Computed values

[HSEsol] NaNbO₃ (sodium niobate) [R3c], +2.4% equibiaxial strain in (0001): calculated direct gap E_g,dir = 3.943 eV [measured: unstrained NaNbO3 (Pbcm): smallest direct gap = 4.45 eV (295 K, spectroscopic ellipsometry)]
[PBEsol] Cu3Au-type PbPt₃ (remark: without LO-TO splitting): top zone-centre optical mode = 157 cm⁻¹
[PBEsol] antifluorite lithium sulfide [Fm3̄m], +1% equibiaxial strain in (001): volume = 15 Å³ per atom [measured: unstrained Li2S (Fm-3m): volume = 15.62 Å³/atom (diffraction)]
[rigid-ion Morse (force field)] Zn₃Mg₄O₇ [R3̄m]: isotropic shear modulus μ (Hill approximation) = 105.7 GPa, VRH Young's modulus = 264.6 GPa, C11 = 321.4 GPa, C12 = 108.1 GPa, C13 = 102.0 GPa, C33 = 327.8 GPa
[PBE] A15 AuV₃ [Pm3̄n]: density = 10.06 g/cm³, avg. NN distance r_NN = 2.507 Å, a = 4.870 Å, average of the 14 shortest interatomic distances from the V site = 2.830 Å [measured: a = 4.88 Å (A15)]
[MACE-MPA-0 (machine-learned potential)] PbZrSr₂O₆ [P4/m]: C44 = 69.60 GPa, ν_H = 0.270, speed of sound (longitudinal, polycrystalline) = 5.839 km/s, S-wave velocity of the polycrystalline material = 3.279 km/s, Debye temperature from elastic constants = 441.6 K
[GLLB-SC] CdMgTe₂ [R3m], +0.75% equibiaxial strain in (0001): effective mass of electrons = 0.14 m0
[WC] Al₅Ti [P3̄m1]: calculated E_gap = 0.0 eV
[MACE-MPA-0 (machine-learned potential)] Al₅Ga₅C₆As₂ [P3m1]: B_0 = 117 GPa
[PET-OMat-S (machine-learned potential)] TaNbCN [Pmm2], +2% uniaxial strain along [010]: strain energy = 6.158 meV per atom, applied uniaxial stress (σ > 0 for tension) = 8.907 GPa
[LDA] AlInSc₂O₆ [R3]: volume = 11 Å³ per atom
[PET-OMat-S (machine-learned potential)] WMoN2 [Pmma], +1.2% biaxial strain in the (010) plane: volume = 10 Å³ per atom
[r²SCAN] hexagonal CsMgCl3 [P63/mmc], +1% biaxial strain in the (0001) plane: hole effective mass m_h* harmonically averaged over directions = 2.448 m0
[MACE-MPA-0 (machine-learned potential)] Sn₂N [I4₁/amd] (remark: doubtful: it relaxed to a cell whose proportions differ from the given one's by over 8%): volume = 19 Å³ per atom
[SevenNet-l3i5 (machine-learned potential)] Fe₂Mo₂NbSc [Imm2]: lowest optical-branch frequency at the BZ center (negative for an imaginary mode) = 73.00 cm⁻¹
[PBEsol] S (sulfur) [Pm3̄m]: ν_H = 0.410, speed of sound (longitudinal, polycrystalline) = 6.175 km/s, S-wave velocity of the polycrystalline material = 2.416 km/s, Debye temperature from elastic constants = 321.1 K [measured: S (Fddd): Debye temperature = 180 K (calorimetric, from specific heat between half and 1.5 times theta); S (amorphous, glassy): Poisson's ratio = 0.379 (273 K)]
[SCAN] PtMnSb [P4̄3m] (remark: doubtful): average DOS within approximately ±0.4 eV of the Fermi level = 0.511 states/eV per atom
[MACE-MPA-0 (machine-learned potential)] AlInO₃ [Cc]: ΔE_f = -2.4 eV atom⁻¹
[PBE+D3(BJ)] SnZnO₂ [P2₁/m]: effective mass of electrons = 0.39 m0
[PBE] BaNCTeCl [P2₁/m]: shortest C–X distance (X in the first shell) = 1.184 Å, distance from carbon to the furthest atom in its first coordination sphere = 1.184 Å
[HSE06] InS [P63/mmc], on the lattice of InSe: calculated E_gap = 1.1 eV [measured: unstrained InS (orthorhombic, Pnnm): band gap = 1.9 eV]
[PBEsol] Nb₂TaN₃ [Amm2], +4.5% strain applied along the [010] axis: a = 2.846 Å, lattice parameter b = 3.063 Å, c-axis length = 15.02 Å, density = 10.37 g/cm³, avg. NN distance r_NN = 2.203 Å, shortest N–X distance (X in the first shell) = 2.187 Å
[PET-OMAD-S (machine-learned potential)] LiCu₂Lu [Fm3̄m]: ΔE_f = 0.0 eV atom⁻¹
[HSE06@PBE] CuAu-ordered Ga₂PAs, -0.5% equibiaxial strain in (001): calculated E_gap = 1.6 eV [measured: unstrained Ga2PAs (alloy, F-43m): band gap = 2.0 eV (300 K)]